Crystal	Space group	Method	Centre wavenumber of the strongest Raman band [cm^-1]	Area % of the strongest Raman peak	Raman scattering efficiency S of the strongest mode [×10⁻⁹ per cm per sr]	Raman efficiency summed over all modes [×10⁻⁹ per cm per sr]	Mean optical dielectric constant	experimental value
BaSe$_2$	C2/c	r2SCAN+rVV10 and r2SCAN	235	66	110000	170000	6.60	-
MgS$_3$Zn$_2$	Cmc2$_1$	r²SCAN	126	16	8.6	52	4.77	-
B$_2$Ba$_3$N$_4$	P2$_1$2$_1$2$_1$	r²SCAN	1054	12	96	830	4.20	-
Er3CuSiS7	P63, #173	r²SCAN	403	34	500	1500	6.89	-
ordered CdSe$_{0.25}$S$_{0.75}$	R3m	r2SCAN+rVV10 and r2SCAN	232	36	98	270	5.76	-
Ag$_2$GePbS$_4$	Ama2	r²SCAN	352	25	2200	8800	7.71	-
Ag3PtF7	Cm	r²SCAN	568	20	1400	6900	3.66	-
chalcopyrite Ga$_{0.5}$Al$_{0.5}$N	-	r²SCAN	653	37	42	110	4.80	Ga0.5Al0.5N (alloy, P63mc): electronic permittivity = 4.4 (film, in the basal plane, infrared ellipsometry)
Ag2SiTe3	Cc	r2SCAN+rVV10 and r2SCAN	52	17	14000	83000	10.78	-
CaY2ZrO6	R3	r²SCAN	496	26	78	300	3.87	-
AgNO$_2$	Imm2	r2SCAN+rVV10 and r2SCAN	1317	73	1700	2300	4.15	-
ordered Mg$_{0.25}$Hg$_{0.25}$Zn$_{0.5}$Se	I$\bar{4}$2m	r2SCAN+rVV10 and r2SCAN	53	56	960	1700	6.50	-
Cs$_3$F$_3$H$_{12}$N$_4$	I$\bar{4}$3d	r²SCAN	3323	48	91	190	2.33	-
BaMo2TeO9	P21	r²SCAN	942	12	380	3200	4.34	-
As$_2$BaCaZn	Cmc2$_1$	r2SCAN+rVV10 and r2SCAN	65	14	920	6400	9.62	-
C$_7$H$_3$N$_2$NaO$_6$	P3$_1$21	r2SCAN+rVV10 and r2SCAN	68	18	240	1300	2.80	-
ordered Sr$_{0.25}$Ca$_{0.75}$SnO$_3$	Pm	r²SCAN	340	32	54	170	3.95	-
LaSnSbO6	P312	r²SCAN	671	49	160	340	3.69	-
hexagonal Li$_2$O$_2$	-	r²SCAN	835	80	1000	1300	2.88	-
t-HfO$_2$	-	r²SCAN	314	55	220	400	4.73	HfO2 (phase not stated): electronic permittivity = 4 (refractive index squared)
Cu$_2$La$_2$O$_2$SSe	P4mm	r²SCAN	53	51	2000	3900	6.89	-
Cl$_9$Cs$_3$Lu$_2$	R$\bar{3}$c	r2SCAN+rVV10 and r2SCAN	295	25	49	200	2.82	-
AlCuCl4	P-42c	r²SCAN	345	31	110	360	2.91	-
SiO2	C2221	r²SCAN	386	36	21	59	2.15	SiO2 (amorphous): electronic permittivity = 2.15 (high-frequency dielectric constant)
O$_2$SScY	P4mm	r²SCAN	572	27	140	500	4.56	-
Sr3Al3NbSi2O14	P321	r²SCAN	551	20	31	150	3.11	-
alpha-P$_2$Zn	-	r²SCAN	421	19	580	3100	9.01	-
ordered In$_{0.5}$GaAl$_{0.5}$O$_3$	C2/c	r²SCAN	622	21	39	190	3.65	-
CaP2N4	Cc	r²SCAN	770	21	69	330	4.17	-
ordered CuGa$_{0.5}$Al$_{0.5}$Se$_2$	I$\bar{4}$	r²SCAN	184	51	6500	13000	8.10	CuGa0.5Al0.5Se2 (alloy, I-42d): electronic permittivity = 6.48 (single crystal, in the basal plane, from reflectivity at 3000-4000 cm-1, infrared reflectivity)
BiGaS$_5$Sr$_2$	Cmc2$_1$	r2SCAN+rVV10 and r2SCAN	300	13	600	4700	6.25	-
ordered Mg$_{0.25}$Cd$_{0.25}$Zn$_{0.5}$S	I$\bar{4}$2m	r²SCAN	96	24	41	170	4.97	-